First-principles data

r2SCAN meta-GGA gives YZr<sub>2</sub>Rh<sub>2</sub>Pt [I4/mmm, No. 139] a cell volume per atom of 19.0 Å3/atom.
vdW-DF3-opt1 predicts that Ta3Tl [P4/mmm] (at 4.5 GPa) has a cell volume per atom of 18.3 Å3/atom.
r2SCAN meta-GGA gives NaGeP [P3m1, No. 156] a cell volume per atom of 21.6 Å3/atom.
r2SCAN meta-GGA gives ordered Ba<sub>0.25</sub>Ca<sub>0.75</sub>S [Cmmm, No. 65] a cell volume per atom of 25.6 Å3/atom.
MACE-MPA-0 (machine-learned potential) predicts that HfZr<sub>2</sub>TiO<sub>8</sub> [Cmm2, No. 35] has a cell volume per atom of 12.5 Å3/atom.
r2SCAN meta-GGA predicts that In<sub>2</sub>Ga<sub>4</sub>AlP<sub>7</sub> [Imm2, No. 44] (-2% uniaxial strain parallel to [100]) has a cell volume per atom of 21.5 Å3/atom.
When Bi2WO6 (Pca21) at ambient pressure is measured, the volume is 13.53 Å³/atom (296 K, diffraction). PET-OMat-S (machine-learned potential) predicts that Bi2WO6 [Aea2] (at 6 GPa) has a cell volume per atom of 13.4 Å3/atom.
HISS predicts that ordered Cd<sub>0.2</sub>Hg<sub>0.8</sub>Te [R3m, No. 160] has a cell volume per atom of 34.6 Å3/atom.
PET-OMat-S (machine-learned potential) gives W<sub>4</sub>GaGeC<sub>2</sub> [P-6m2, No. 187] a cell volume per atom of 13.5 Å3/atom.
HSE06 hybrid DFT predicts that GaTaO<sub>4</sub> (gallium tantalate) [Cmmm, No. 65] (+2% uniaxial strain parallel to [010]) has a cell volume per atom of 11.1 Å3/atom.
SevenNet-0 (machine-learned potential) predicts that LaCuO [P4/nmm, No. 129] has a cell volume per atom of 20.2 Å3/atom.
DFT-LDA gives Hf<sub>3</sub>S<sub>2</sub>Se<sub>2</sub>Te<sub>2</sub> [P3m1, No. 156] a cell volume per atom of 23.9 Å3/atom.
r²SCAN+D3(BJ) predicts that Ag<sub>4</sub>Br<sub>2</sub>I<sub>5</sub>Cl [Cm, No. 8] has a cell volume per atom of 31.2 Å3/atom.
r²SCAN+SOC predicts that Zr<sub>2</sub>NbC [P-6m2, No. 187] has a cell volume per atom of 17.5 Å3/atom.
HSE06 hybrid DFT predicts that MgAlPSe [R3m, No. 160] has a cell volume per atom of 23.1 Å3/atom.
PET-MAD-S 1.6 (machine-learned potential) gives Hg7S2Te5 [R3m] a cell volume per atom of 32.8 Å3/atom.
OFR2 gives Ta2PdSb3 [P-4m2] a cell volume per atom of 20.0 Å3/atom.
In the lab, Sr2PdO3 (Immm) shows a volume of 15.05 Å³/atom (diffraction). HSE06 hybrid DFT predicts that Sr2PdO3 [Immm] has a cell volume per atom of 15.0 Å3/atom.
PBEsol+SOC gives Hf<sub>4</sub>N [Pm-3m, No. 221] (-2.25% uniaxial strain parallel to [001]) a cell volume per atom of 17.5 Å3/atom.
rev-vdW-DF2 predicts that InAl3Sb4 [Pmm2] has a cell volume per atom of 31.2 Å3/atom.
In experiments on unstrained WIr (Pmma), the volume is 14.78 Å³/atom (diffraction). SevenNet-0 (machine-learned potential) gives B19 WIr [Pmma] (-1.5% biaxial strain in the (010) plane) a cell volume per atom of 15.0 Å3/atom.
DFT (PBEsol) gives Cd<sub>2</sub>Zn<sub>3</sub>S<sub>4</sub>Se [R3m, No. 160] a cell volume per atom of 21.9 Å3/atom.
Measurements on unstrained TaSe2 (P63/mmc) find a volume of 21.67 Å³/atom (diffraction). DFT-LDA gives 1T-TaSe2 [P-3m1] (-1% uniaxial strain along [1-100]) a cell volume per atom of 20.2 Å3/atom.
HSEsol+SOC gives Li<sub>2</sub>SiS<sub>3</sub> [Cc, No. 9] a cell volume per atom of 19.0 Å3/atom.